Calculated properties

Compound  Symmetry  System  lab value  Method  Remark  Result
GeSb2O6  No. 162  -  -  LDA  -  elastic tensor component C13 69.57 GPa; elastic tensor component C33 109.3 GPa; elastic tensor component C44 43.73 GPa; VRH Poisson's ratio 0.311; longitudinal wave velocity of the polycrystalline aggregate 5.530 km s⁻¹; transverse elastic wave velocity in the polycrystal 2.894 km s⁻¹
rock-salt PbSe  No. 225  -  band gap 0.27 eV (powder, diffuse reflectance)  HSE06  -  calculated band gap Eg 0.72 eV
Ti2CaBaO6  No. 44  -1% equibiaxial strain in (001)  -  rigid-ion Morse (force field)  doubtful  V/N 12.0 A^3/atom
CsBe2BO3F2  R32  -  -  r2SCAN+D3(BJ)  -  formation energy from the elements -3.02 eV per atom
Ga2In4PNAs4  No. 21  -  -  SevenNet-0 (machine-learned potential)  -  formation energy from the elements -0.13 eV per atom
AlGaCr4C2  No. 187  +0.5% equibiaxial strain in (0001)  -  WC  -  calculated band gap Eg 0.00 eV
AgLaO3  No. 221  10 GPa  -  PBEsol  -  V/N 12.4 A^3/atom
zinc-blende AlAs  -  +0.8% equibiaxial strain in (110)  unstrained AlAs (zincblende, F-43m): electron mass 0.35 m_e (300 K)  PBEsol  doubtful  me* 0.31 m₀
Co3Fe  No. 164  P-3m1 ordering, 25% unlike pairs  -  r2SCAN  -  total magnetic moment per atom 2.01 Bohr magnetons per atom
InAl3P4  No. 215  -0.5% uniaxial strain parallel to [001]  -  GFN1-xTB (tight binding)  -  lowest q = 0 optical phonon frequency ν_opt (minus sign if imaginary) 78.21 1/cm
PtNi  No. 166  -  Ni0.5Pt0.5 (alloy, Fm-3m): saturation moment per atom 0.22 μB (average moment per atom)  vdW-DF-C09  -  total magnetic moment per atom 0.51 Bohr magnetons per atom
AlPtMo6  No. 115  -1.5% uniaxial strain parallel to [100]  -  EAM (force field)  -  total energy per atom referenced to zero strain 3.861 meV/atom; uniaxial stress (tension positive) -5.103 GPa
MnNa2P2O7  No. 74  -  -  PBE+U  -  total magnetic moment per atom 0.00 Bohr magnetons per atom
Nb3Ta3CN5  No. 8  -  -  PBEsol  -  V/N 10.5 A^3/atom
PdPtSi2  No. 31  -4.5% uniaxial strain parallel to [100]  -  r2SCAN  -  average DOS within approximately ±0.2 eV of the Fermi level 0.266 states/eV per atom; total energy per atom referenced to zero strain 10.53 meV/atom; uniaxial stress (tension positive) -4.888 GPa
Zr3La4O12  No. 148  +1% equibiaxial strain in (0001)  -  PBEsol  -  unit-cell edge length a 5.863 Å; c 26.13 Å; D_calc 6.541 g/cc; average distance from each atom to its closest neighbor 2.150 Å; shortest Zr–neighbor distance in the first coordination shell 2.058 Å; largest Zr–ligand distance in the first coordination shell 2.171 Å
Pd3Ni3Mn2N2  P4mm  +1.6% uniaxial strain along [001]  -  PBE  -  ⟨ε⊥⟩ -0.970 %
γ-CuBr  No. 216  -  band gap 3.08 eV  MS2  -  calculated band gap Eg 0.66 eV
Mg4CBr4  I4/mmm  -  -  HSE06@PBE  -  calculated band gap Eg 1.78 eV
AlCu  P-6m2  -  AlCu (C2/m): volume 14.03 Å³/atom (diffraction)  PBE  -  V/N 13.8 A^3/atom
HgCdTe2  No. 187  1 GPa  -  RPBE  doubtful  average DOS within approximately ±0.2 eV of the Fermi level 0.223 states/eV per atom
SnGeSi4O12  No. 5  -1.6% equibiaxial strain in (001)  -  HSE06@PBE  -  calculated smallest direct gap 5.720 eV
VAsBr  -  two-dimensional structure  -  PBEsol  -  average DOS within approximately ±0.2 eV of the Fermi level 0.841 states/eV per atom; spin polarisation near the Fermi level -26.94 %; largest on-site spin moment 0.478 μB
Al2CuPtRu2  No. 99  -  -  PBE  not the ground state  formation energy from the elements -0.34 eV per atom
CuAl2  No. 164  +3% equibiaxial strain in (11-20)  -  PBE  without LO-TO splitting  ω_max(Γ) 305 1/cm
Ti3ZrHfN5  No. 44  -  -  PET-OMat-S (machine-learned potential)  -  GH 143.2 GPa; Hill-averaged Young's modulus 361.6 GPa
LuMgKN2  No. 115  3 GPa  -  PET-OMAD-S (machine-learned potential)  -  V/N 18.7 A^3/atom
YbSe  Fm-3m  on the lattice of YbS  unstrained YbSe (Fm-3m): band gap 1.35 eV (lower end of a quoted experimental range)  LDA  -  calculated band gap Eg 0.00 eV
BiSbSeTe2  No. 160  -  -  PET-OMat-S+D3(BJ) (machine-learned potential)  -  V/N 30.6 A^3/atom
Mo3AlC2  P63/mmc  +1.2% biaxial strain in the (0001) plane  -  r2SCAN  -  average DOS within approximately ±0.4 eV of the Fermi level 0.707 states/eV per atom; total energy per atom referenced to zero strain 4.199 meV/atom; average in-plane normal stress (+ tensile, − compressive) 4.508 GPa
TiCrCN  No. 8  -  -  PBEsol  -  shortest Ti–neighbor distance in the first coordination shell 2.083 Å; largest Ti–ligand distance in the first coordination shell 2.111 Å
ZnCd2Se3  No. 119  -  -  PW91  -  elastic tensor component C33 65.77 GPa; elastic tensor component C44 23.34 GPa; VRH Poisson's ratio 0.349; longitudinal wave velocity of the polycrystalline aggregate 3.748 km s⁻¹; transverse elastic wave velocity in the polycrystal 1.805 km s⁻¹; Debye temperature ΘD from the average sound velocity 199.5 K